DFT results

| crystal | space group | system | measured | theory | remark | result |
|---|---|---|---|---|---|---|
| Ba4 F14 Fe3 | P-62m, no. 189 | - | - | r²SCAN | - | total magnetic moment per atom 0.19 Bohr magnetons per atom |
| NiSi (nickel monosilicide) | Fm-3m, no. 225 | - | NiSi (Pnma): volume 12.10 Å³/atom (diffraction) | LDA | - | mean atomic volume 12.4 A^3/atom |
| Cd1 Mn1 O2 | C2/m, no. 12 | under uniaxial strain of +1.6% in the [100] direction | - | r²SCAN | - | largest single-site spin moment (m_max) 4.471 Bohr magnetons |
| BAlPSb | Pmm2 | - | - | HSE06 | - | computed Eg 0.00 eV |
| Al1 Ga1 O3 | R32, no. 155 | - | - | PBEsol | - | orientationally averaged effective hole mass (harmonic average) 1.769 mₑ |
| Ag3 O2 Rb1 | P-3m1, no. 164 | - | - | PBE | - | cell parameter a 5.782 Å; c 5.378 Å; D_calc 4.703 g/cm^3; average nearest-neighbor distance 2.343 Å |
| Cd1 Te2 Zn1 | R3m, no. 160 | P = 0.5 GPa | - | revPBE | - | computed Eg 0.76 eV |
| As1 P1 Ru1 | Pmn21, no. 31 | - | - | PBE | - | bulk modulus K 168 GPa |
| B1 In1 N1 P1 | P3m1, no. 156 | - | - | PBE | - | D_calc 5.016 g/cm^3; average nearest-neighbor distance 1.828 Å; cell parameter a 3.375 Å; c 5.726 Å; mean In-site bond distance (CN = 3) 2.159 Å |
| O5 Ru1 W1 | Pmma, no. 51 | - | - | PET-OMat-S (machine-learned potential) | - | bulk modulus K 232 GPa |
| TiTaWCo9 | P3m1 | - | - | revTPSS | doubtful: it includes the strain energy of another functional's geometry | E_form -0.20 eV per atom |
| Be12Cr | I4/mmm | on the lattice of Be12Ta | - | PBEsol | - | average DOS within approximately ±0.4 eV of the Fermi level 0.220 states/eV per atom; degree of spin polarisation around EF -5.66 %; largest single-site spin moment (m_max) 1.783 Bohr magnetons |
| S3 Se1 Zn4 | P3m1, no. 156 | under biaxial strain of +1% in the (0001) plane | - | PBE | - | computed minimum direct energy gap 1.415 eV |
| Al1 Cr2 Ga1 O6 | R3, no. 146 | - | - | LDA | not the ground state | total magnetic moment per atom 0.60 Bohr magnetons per atom |
| Co1 Fe2 Pd1 | Pmmm, no. 47 | (010) biaxial strain, ε∥ = -1.5%, ε⊥ = 0 | - | PBEsol | - | average nearest-neighbor distance 2.423 Å; shortest bond length from Co to its first coordination sphere 2.426 Å; maximum distance from Co to its first-shell neighbors 2.890 Å |
| Ag1 Al1 Cl6 K2 | Fm-3m, no. 225 | under biaxial strain of +1.6% in the (001) plane | - | PBE | - | computed minimum direct energy gap 2.099 eV |
| PbSb2O6 (lead metaantimonate) | R3, no. 146 | - | - | PBE+D3(BJ) | - | orientationally averaged effective hole mass (harmonic average) 3.210 mₑ |
| Al3PAs2 | Imm2 | +2% uniaxial strain along [010], other dimensions held | - | PBEsol | - | orientationally averaged effective hole mass (harmonic average) 0.263 mₑ; total energy per atom referenced to zero strain 3.744 meV/atom; tension-positive uniaxial stress 2.686 GPa |
| γ-cuprous bromide | F-43m, no. 216 | under biaxial strain of +1% in the (111) plane | - | PBE | - | softest optical mode frequency at q = 0 (negative if unstable) 117.4 cm⁻¹ |
| Al1 Ga1 In2 O6 | Cm, no. 8 | under biaxial strain of +2% in the (001) plane | - | SevenNet-0 (machine-learned potential) | - | mean atomic volume 12.4 A^3/atom |
| Hf1 S8 Zr3 | I-42m, no. 121 | - | - | GFN1-xTB (tight binding) | - | mean atomic volume 21.0 A^3/atom |
| Ir1 Ru1 | P-6m2, no. 187 | under biaxial strain of -0.5% in the (10-10) plane | - | PBEsol | - | average DOS within approximately ±0.2 eV of the Fermi level 0.846 states/eV per atom; average electron speed at the Fermi level 5.690 10⁵ m/s; total energy per atom referenced to zero strain 1.721 meV/atom; mean in-plane stress σ∥ (positive = tensile) -3.984 GPa |
| TiSiO4 (titanium orthosilicate) | F-43m, no. 216 | initial symmetry F-43m | - | SevenNet-0 (machine-learned potential) | - | bulk modulus K 118 GPa |
| WS2 (tungsten disulphide) | Fd-3m, no. 227 | - | WS2 (P63/mmc): highest zone-centre phonon 438 cm⁻¹ (at 300 K, by infrared reflectance, on a pressed pellet) | SevenNet-0 (machine-learned potential) | without LO-TO splitting | maximum zone-center phonon frequency (no LO-TO splitting) 409 cm⁻¹ |